Simulation summary

We ran PBE+U on monoclinic YCrF7 (P2_1, #4) and found that its formation enthalpy is -3.48 eV per atom.
When orthorhombic ZnGeN2 (Pna2_1, #33) is calculated with GGA-PBEsol, the volumetric mass density is 6.085 g/cc, the average nearest-neighbour interatomic distance is 1.899 angstrom, the lattice parameter a is 5.447 angstrom, the b-axis lattice constant is 6.412 angstrom, the unit cell dimension c is 5.189 angstrom and the shortest distance between zinc and a neighbouring atom is 2.020 angstrom. Experimentally, it has a = 5.454, b = 6.441, c = 5.194 Å (diffraction, on the paper's own axes).
We ran GGA-PBEsol on Al2O3 (R3m) (+2.4% uniaxial strain along [0001]) and found that its lattice parameter a is 3.002 angstrom, its unit cell dimension c is 17.70 angstrom, its volumetric mass density is 3.676 g/cc, its average nearest-neighbour interatomic distance is 1.874 angstrom, its d_min(Al–first shell) is 1.734 angstrom and its longest center-to-vertex distance in the Al coordination polyhedron is 2.009 angstrom. In the lab, unstrained Al2O3 (corundum, R-3c) shows a density of 4 g/cm³ (ruby).
We ran optB88-vdW on cubic CuMg (Pm-3m, #221) and found that its formation enthalpy is -0.13 eV per atom.
We ran PBE+D3(BJ) on monoclinic BiSbS3 (Cm, #8) and found that its mean distance between the S site and its first-shell neighbors is 2.820 angstrom.
We ran r²SCAN on monoclinic Y3Sc2BN6 (Cm, #8) and found that its volumetric mass density is 4.787 g/cc, its average nearest-neighbour interatomic distance is 2.015 angstrom, its lattice parameter a is 14.88 angstrom, its b-axis lattice constant is 3.226 angstrom, its unit cell dimension c is 6.725 angstrom and its cell angle beta (conventional cell) is 103.9 degrees.
When cubic InP (F-43m, #216) ((001) biaxial strain, ε = -2%) is calculated with PET-OMat-S+D3(BJ) (machine-learned potential), the lowest zone-center optical phonon frequency (negative if imaginary) is 300.2 cm⁻¹.
We ran PBE+D3(BJ) on rhombohedral ordered In0.5Ga0.5S0.5Se0.5 (R3m, #160) (-3% uniaxial strain parallel to [11-20]) and found that its electron band mass is 0.13 m0.
When an ultrathin sheet of GeS is calculated with GGA-PBE, the lowest zone-center optical phonon frequency (negative if imaginary) is 86.91 cm⁻¹.
When cubic HfO2 (Fm-3m, #225) is calculated with GGA-PBE, the computed band-gap energy is 4.07 eV. In experiments on HfO2 (phase not stated), the band gap is 6.0 eV.
When Li2O (Fm-3m) (+0.8% biaxial strain in the (111) plane) is calculated with r²SCAN, the strain energy per atom is 0.580 meV atom⁻¹ and the mean in-plane stress σ∥ (positive = tensile) is 1.553 GPa.
When orthorhombic HfZr2NbO8 (Pmm2, #25) (+1.5% uniaxial strain parallel to [100]) is calculated with GGA-PBEsol, the longest center-to-vertex distance in the Hf coordination polyhedron is 2.074 angstrom and the average strain perpendicular to the loading direction is -0.473 %.
We ran rSCAN on hexagonal ordered W0.5Mo0.5N (P-6m2, #187) ((0001) plane strained biaxially by +2%, remaining dimensions unchanged) and found that its N(E) within ~0.2 eV of EF is 0.571 states/eV per atom and its average electron speed at the Fermi level is 5.919 10⁵ m/s.
We ran GGA-PBEsol on tetragonal ordered In0.5Al0.5N (I-42d, #122) ((001) biaxial strain, ε = +1.2%) and found that its lattice strain perpendicular to the (001) planes is -1.526 %.
When trigonal ordered ZnSe0.5Te0.5 (P3m1, #156) is calculated with GGA-PBE (remark: without LO-TO splitting), the highest Γ-point phonon frequency is 200 cm⁻¹.
When trigonal Al2AsBi (P3m1, #156) is calculated with PET-OMat-S (machine-learned potential) (remark: without LO-TO splitting), the highest Γ-point phonon frequency is 329 cm⁻¹.
When wurtzite Si0.5Ge0.5 ((0001) biaxial strain, ε = +3%) is calculated with rSCAN, the atomic volume is 22.5 Å³/atom.
We ran GGA-PBEsol on W3Re (P2/m) and found that its formation enthalpy is 0.06 eV per atom.
When cubic SrRuO3 (Pm-3m, #221) (under 7.5 GPa pressure) is calculated with GGA-PBE, the N(E) within ~0.2 eV of EF is 0.542 states/eV per atom, the spin polarization ratio near the Fermi energy is 4.60 % and the maximum spin magnetic moment on a single atom is 0.786 Bohr magnetons. When SrRuO3 (Pnma) at ambient pressure is measured, the ordered moment is 1.4 μB (for Ru, neutron powder diffraction).
When orthorhombic PtAgCuAl (Pmmm, #47) (-1.6% uniaxial strain parallel to [010]) is calculated with r²SCAN, the lattice parameter a is 3.616 angstrom, the b-axis lattice constant is 3.836 angstrom, the unit cell dimension c is 4.153 angstrom, the volumetric mass density is 11.34 g/cc, the average nearest-neighbour interatomic distance is 2.636 angstrom and the d_min(Pt–first shell) is 2.636 angstrom.
We ran GGA-PBE on tetragonal Mn9B2Ge4 (I-42m, #121) and found that its atomic volume is 11.8 Å³/atom.
When TiPtSn (F-43m) (on the lattice of TiPtGe) is calculated with GW (G₀W₀@PBE), the computed minimum direct band gap is 2.122 eV.
We ran LDA+U on cubic Sr2CrPbO6 (Fm-3m, #225) (remark: doubtful: the smearing may have much effect on the result) and found that its spin polarization ratio near the Fermi energy is 83.59 %.
We ran SevenNet-0 (machine-learned potential) on hexagonal Hf2P (P-62m, #189) and found that its incompressibility is 145 GPa.